Calculated properties

formula  symmetry  system  method  remark  result  expt.
tetragonal AlNiCoFe  P4mm, #99  strained +3% in shear between [100] and [001]  DFT-LDA  -  electronic DOS in a window of about ±0.2 eV centered on the Fermi energy 0.871 states/eV per atom; average vF 2.480 10⁵ m/s; spin polarization ratio near the Fermi energy -58.29 %; largest atomic spin magnetic moment 2.912 μ_B  -
SrCaTa2O6  I-42m  -1.5% biaxial strain in the (110) plane  GGA-PBEsol  -  volume per atom 12.3 A^3/atom  -
Ni4AuCuSn2  R-3m  -  DFT-LDA  doubtful: it includes the strain energy of another functional's geometry  E_form -0.12 eV atom⁻¹  -
SrCuN  P63/mmc  -  r²SCAN  -  volume per atom 15.1 A^3/atom  SrCuN (Pnma): volume 17.92 Å³/atom (diffraction)
t-ZrO₂  -  -  PET-MAD-S 1.6 (machine-learned potential)  -  C44 24.84 GPa; isotropic Poisson ratio (VRH) 0.331  Poisson's ratio 0.31 (tetragonal, TZP ceramic)
Sr2GaPN4  P4mm  -  GGA-PBEsol  -  mass density 5.236 g/cm^3; nearest-neighbor distance averaged over all atoms 2.002 angstrom; lattice constant a 3.717 angstrom; c 7.619 angstrom; avg. 1NN shell distance (P site) 1.604 angstrom  -
CuMnSSe  -  freestanding sheet  HSE  not the ground state; doubtful: this k-mesh is coarse for a metal  WF 5.67 eV  -
Mo₂WS₆  -  freestanding sheet, both in-plane lattice constants changed by +0.8%  HSE06@PBE  -  electron affinity 3.73 eV  -